EuF2 (europium(II) fluoride) (Fm-3m) by vdW-DF3-opt2 => net spin moment 2.33 μ_B/atom
SrFe2As2 (Sr-122) (I4/mmm) by revPBE => spin magnetic moment of Fe 2.13 Bohr magnetons; vs observed: ordered moment = 0.94 μB (for Fe)
magnetoplumbite-type barium hexaferrite by RPBE => highest Γ phonon frequency (with NAC) 590 cm⁻¹
Mn4Nb2O9 (P-3c1) by PBE+U => unit-cell parameter a 5.387 Å, cell parameter along the c axis 14.500 Å; vs observed: a = 5.335, c = 14.32 Å (Nb2Mn4O9 type)
Mo5Ge3 (P63/mcm) by revPBE+D3 => ΔHf -0.11 eV/atom
CaTe2O5 (P2_1/c) by RPBE => ε∞ 3.35
Ba2BiInSe5 (Cmc2_1) by vdW-DF2 => unit-cell parameter a 4.480 Å, b-axis length 19.973 Å, cell parameter along the c axis 13.686 Å; vs observed: a = 4.328, b = 19.117, c = 13.181 Å (293 K, diffraction, on the paper's own axes)
BaMn2P2 (I4/mmm) by optB86b-vdW => computed bandgap energy 0.00 eV